DFT results

With MEAM (force field), we obtain for Fe₂Co in Fmmm, orthorhombic a volume of 12 A^3/atom.
Calculations on Sr₂ZrPbO₆ in Fm-3m, cubic with PBEsol yield a volume of 15 A^3/atom.
Calculations on ZnHg3Te4 in P-43m with RPBE yield a volume of 37 A^3/atom.
With PBE, we obtain for Ga2SbP in P-4m2 a volume of 25 A^3/atom.
Calculations on CoNiAlIn in I4/mmm, tetragonal with PBEsol yield a volume of 13 A^3/atom.
In the lab, La3In (Pm-3m) shows a volume of 32.88 Å³/atom (diffraction). With PBE, we obtain for Cu3Au-type La₃In a volume of 33 A^3/atom.
As measured, KMgSb (P4/nmm) has a volume of 31.65 Å³/atom (diffraction). With MACE-MPA-0 (machine-learned potential), we obtain for KMgSb in P6₃mc, hexagonal a volume of 41 A^3/atom.
Calculations on TiGeO4 in P63mc with rigid-ion Morse (force field) yield a volume of 22 A^3/atom.
Calculations on Zr₃TaC₄ in Pm-3m, cubic with PBEsol yield a volume of 12 A^3/atom.
With MACE-MPA-0 (machine-learned potential), we obtain for SnGeSb₂Te₂Se₃ in Cm, monoclinic a volume of 31 A^3/atom.
Calculations on Si₃Ge in Cc, monoclinic with GFN1-xTB (tight binding) yield a volume of 21 A^3/atom.
With PET-OMAD-S (machine-learned potential), we obtain for HfZr₂Ti₃N₆ in C2/m, monoclinic a volume of 11 A^3/atom.